- cubic KTO: HSE06 cell volume per atom 12.7 Å3/atom [experiment: volume = 12.69 Å³/atom (298 K, diffraction)]
- Br$_2$Cl$_4$Cs$_2$Hf [C2/m]: r2SCAN (remark: doubtful) harmonic average of the effective mass of holes over crystal directions 2.859 m0